DFT results

PBE predicts that TiCuGe(1 0 0) surface (Cmcm, No. 63) (3.8 Å thin film) has an E_vac − E_F of 4.18 eV.

PBE gives Au (Im-3m) (remark: doubtful) an average volume per atom of 18.0 Å^3/atom. As measured, Au (Fm-3m) has a volume of 16.88 Å³/atom (293 K, diffraction).

PBE gives a (10-10) film of TiS (approximately 8 Å thick, with O on the outermost S sites) a mean density of states in a window of roughly ±0.2 eV centred on E_F of 1.041 states/eV per atom.

PBE gives Zr2HfCN2 (P3m1, No. 156) a mean density of states in a window of roughly ±0.4 eV centred on E_F of 0.277 states/eV per atom.

r2SCAN+D3(BJ)-ATM gives TiSi2-type TiGe2 a mean density of states in a window of roughly ±0.2 eV centred on E_F of 0.330 states/eV per atom.

SevenNet-l3i5 (machine-learned potential) gives Zn7HgSeS7 (Pm, No. 6) an average volume per atom of 21.5 Å^3/atom.

optB88-vdW predicts that a neutral In-on-Ga antisite in GaIn2Sb3 (P3m1, No. 156) (supercell of 24 atoms) has a mean density of states in a window of roughly ±0.4 eV centred on E_F of 0.043 states/eV per atom.

PBE predicts that body-centered cubic K(1 1 0) surface (18.7 Å thin film) has a mean nearest-neighbour (NN) spacing of 4.539 Å, a height difference between the highest and lowest nuclei in the film of 14.94 Å and a minimum nearest-neighbour distance of 4.539 Å.